Computed values

Within HSE06, Ba<sub>3</sub>Hf<sub>2</sub>ZrO<sub>9</sub> (P-3m1) is found to have an electronic permittivity of 4.16, a refractive index of 2.04, a birefringence of 0.000, a reflectance below the gap of 0.117 and an electronic polarisability of 27.0 Å³ per formula unit.
NiTiO3 (R3c) was studied in HSE06, where its electronic permittivity equals 5.19, its refractive index equals 2.28, its birefringence equals 0.136, its reflectance below the gap equals 0.152 and its electronic polarisability equals 7.03 Å³ per formula unit.
Ba2AuP (Fm-3m) was studied in HSE06, where its electronic permittivity equals 14.2, its refractive index equals 3.76, its birefringence equals 0.000, its reflectance below the gap equals 0.337 and its electronic polarisability equals 23.3 Å³ per formula unit.
Within r2SCAN, Y2P4O13 (C2221) is found to have an electronic permittivity of 2.62, an ionic permittivity of 3.99, a refractive index of 1.62, a birefringence of 0.051, a reflectance below the gap of 0.056 and an electronic polarisability of 22.0 Å³ per formula unit.
anti-K2NiF4-type Ca<sub>4</sub>As<sub>2</sub>O was studied in HSE06, where its electronic permittivity equals 6.69, its refractive index equals 2.59, its birefringence equals 0.082, its reflectance below the gap equals 0.196 and its electronic polarisability equals 24.7 Å³ per formula unit.
Within r2SCAN, Sc<sub>4</sub>Zr<sub>3</sub>O<sub>12</sub> (P1) is found to have an electronic permittivity of 4.61, an ionic permittivity of 20.3, a refractive index of 2.15, a birefringence of 0.037, a reflectance below the gap of 0.133 and an electronic polarisability of 29.1 Å³ per formula unit.
Ir<sub>2</sub>S<sub>3</sub> (Pbcn) was studied in HSE06, where its electronic permittivity equals 13.6, its refractive index equals 3.69, its birefringence equals 0.176, its reflectance below the gap equals 0.329 and its electronic polarisability equals 15.2 Å³ per formula unit.
Within r²SCAN+U+rVV10 and HSE06, CsTiBr<sub>3</sub> (C2/m) is found to have an electronic permittivity of 3.33, an ionic permittivity of 3.29, a refractive index of 1.82, a birefringence of 0.149, a reflectance below the gap of 0.085 and an electronic polarisability of 16.8 Å³ per formula unit.
Within r2SCAN, Ru<sub>2</sub>HfSi (Fm-3m) is found to have an electronic permittivity of 26.5, an ionic permittivity of 27.2, a refractive index of 5.14, a birefringence of 0.000, a reflectance below the gap of 0.455 and an electronic polarisability of 12.4 Å³ per formula unit.
Within r²SCAN and r²SCAN+rVV10, chalcopyrite MgSnAs<sub>2</sub> is found to have an electronic permittivity of 9.65, an ionic permittivity of 2.35, a refractive index of 3.11, a birefringence of 0.122, a reflectance below the gap of 0.263 and an electronic polarisability of 19.4 Å³ per formula unit.
Within r2SCAN, Tl<sub>2</sub>P<sub>2</sub>S<sub>6</sub> (Immm) is found to have an electronic permittivity of 5.35, an ionic permittivity of 14.2, a refractive index of 2.31, a birefringence of 0.246, a reflectance below the gap of 0.157 and an electronic polarisability of 36.2 Å³ per formula unit.
cubic LaAlO<sub>3</sub> was studied in r2SCAN, where its electronic permittivity equals 4.45, its ionic permittivity equals 27.6, its refractive index equals 2.11, its birefringence equals 0.000, its reflectance below the gap equals 0.127 and its electronic polarisability equals 6.93 Å³ per formula unit. Experimentally, LaAlO3 (phase not stated) has an electronic permittivity of 4 and a refractive index of 4.98 (at 299792 nm, at 1 THz).
Within HSE06, ZnFe<sub>2</sub>F<sub>6</sub> (P4<sub>2</sub>/mnm) is found to have an electronic permittivity of 2.36, a refractive index of 1.54, a birefringence of 0.017, a reflectance below the gap of 0.045 and an electronic polarisability of 8.03 Å³ per formula unit.
Ag<sub>2</sub>AlBO<sub>4</sub> (I-4) was studied in r2SCAN, where its electronic permittivity equals 4.17, its ionic permittivity equals 5.92, its refractive index equals 2.04, its birefringence equals 0.020, its reflectance below the gap equals 0.117 and its electronic polarisability equals 10.7 Å³ per formula unit.
Cs<sub>2</sub>SnF<sub>6</sub> (P-3m1) was studied in HSE06, where its electronic permittivity equals 2.16, its refractive index equals 1.47, its birefringence equals 0.019, its reflectance below the gap equals 0.036 and its electronic polarisability equals 11.5 Å³ per formula unit.
Within r2SCAN, CdGeAsP (Cc) is found to have an electronic permittivity of 12.4, an ionic permittivity of 2.44, a refractive index of 3.52, a birefringence of 0.073, a reflectance below the gap of 0.311 and an electronic polarisability of 18.0 Å³ per formula unit.
Within r²SCAN and HSE06, Sr<sub>2</sub>HoRuO<sub>6</sub> (P2<sub>1</sub>/c) is found to have an electronic permittivity of 4.82, an ionic permittivity of 17.0, a refractive index of 2.19, a birefringence of 0.017, a reflectance below the gap of 0.140 and an electronic polarisability of 18.2 Å³ per formula unit.
Sr<sub>2</sub>InF<sub>7</sub> (P2<sub>1</sub>/c) was studied in HSE06, where its electronic permittivity equals 2.26, its refractive index equals 1.50, its birefringence equals 0.008, its reflectance below the gap equals 0.040 and its electronic polarisability equals 9.84 Å³ per formula unit.
Within HSE06, Ba<sub>4</sub>PtTi<sub>2</sub>O<sub>10</sub> (Cmce) is found to have an electronic permittivity of 4.29, a refractive index of 2.07, a birefringence of 0.074, a reflectance below the gap of 0.122 and an electronic polarisability of 31.8 Å³ per formula unit.
Within r²SCAN and r²SCAN+rVV10, stibioclaudetite (SbAsO<sub>3</sub>) is found to have an electronic permittivity of 4.30, an ionic permittivity of 5.14, a refractive index of 2.07, a birefringence of 0.137, a reflectance below the gap of 0.122 and an electronic polarisability of 9.92 Å³ per formula unit.
SbSe2 (C2/m) was studied in HSE06, where its electronic permittivity equals 13.3, its refractive index equals 3.65, its birefringence equals 1.177, its reflectance below the gap equals 0.325 and its electronic polarisability equals 15.8 Å³ per formula unit.
Within r²SCAN and r²SCAN+rVV10, PbS<sub>3</sub> (P2<sub>1</sub>/m) is found to have an electronic permittivity of 11.7, an ionic permittivity of 13.0, a refractive index of 3.43, a birefringence of 0.929, a reflectance below the gap of 0.300 and an electronic polarisability of 19.0 Å³ per formula unit.
Within r2SCAN, Ca3(PO4)2 (R-3m) (remark: has imaginary modes) is found to have an electronic permittivity of 3.03, a refractive index of 1.74, a birefringence of 0.021, a reflectance below the gap of 0.073, an electronic polarisability of 14.3 Å³ per formula unit and a highest polar longitudinal frequency of 1195 cm-1. In the lab, it shows a refractive index of 1.706 (at 589 nm, along c, immersion method). In the lab, Ca3(PO4)2 (α, P21/c) shows a size of the birefringence of 0.003.
Within r2SCAN, Dy<sub>3</sub>Si<sub>2</sub>O<sub>6</sub>Cl<sub>5</sub> (C2/m) (remark: has imaginary modes) is found to have an electronic permittivity of 3.03, a refractive index of 1.74, a birefringence of 0.052, a reflectance below the gap of 0.073, an electronic polarisability of 29.8 Å³ per formula unit and a highest polar longitudinal frequency of 1160 cm-1.